Computed values

When GaGeS (space group R-3m, rhombohedral) is calculated with r2SCAN+rVV10, the heat of formation is -0.47 eV atom⁻¹. When BaSn₂O₃ (space group R-3m, rhombohedral) is calculated with r2SCAN, the heat of formation is -1.81 eV atom⁻¹. When Ca₂ScS₃ (space group P-3m1, trigonal) is calculated with r2SCAN, the heat of formation is -2.31 eV atom⁻¹. When CdCrS₂ (space group I2₁2₁2₁, orthorhombic) is calculated with r2SCAN, the heat of formation is -0.72 eV atom⁻¹. We ran r2SCAN on Y₂SbS (space group R-3m, rhombohedral) and found that its heat of formation is -1.79 eV atom⁻¹. When Mg3Cd3O2 (space group P-3m1) is calculated with r2SCAN, the heat of formation is -1.35 eV atom⁻¹. When Fe2Ge (space group Pbcm) is calculated with r2SCAN, the heat of formation is 0.09 eV atom⁻¹. We ran r2SCAN+rVV10 on Ag₂HgAs₂ (space group Cmcm, orthorhombic) and found that its heat of formation is 0.11 eV atom⁻¹. We ran r2SCAN on Pr2MgGe2 (space group P4/mbm) and found that its heat of formation is -0.85 eV atom⁻¹. When Cu₂GeS₃ (space group Cmc2₁, orthorhombic) is calculated with r2SCAN, the heat of formation is -0.40 eV atom⁻¹. Measurements on Cu2GeS3 (Cc) find a formation enthalpy of -214 kJ/mol (by electromotive force measurements). We ran r2SCAN on BaCa3Pt (space group Pm-3m) and found that its heat of formation is -0.47 eV atom⁻¹. When Ge₃Te₂I₂ (space group R-3m, rhombohedral) is calculated with r2SCAN+rVV10, the heat of formation is -0.13 eV atom⁻¹. We ran r2SCAN+rVV10 on LuCl₃ (space group C2/m, monoclinic) and found that its heat of formation is -2.62 eV atom⁻¹. In experiments on it, the formation enthalpy is -226 kcal/mol (298 K, critical evaluation of experiments). We ran r2SCAN on NaC4N3 (space group R-3c) and found that its heat of formation is 0.14 eV atom⁻¹. We ran r2SCAN on Ba₈Ti₃SiS₁₆ (space group Pm, monoclinic) and found that its heat of formation is -2.06 eV atom⁻¹. When C3N3Cl3 (space group C2/c) is calculated with HSE06+D3, the heat of formation is -0.02 eV atom⁻¹.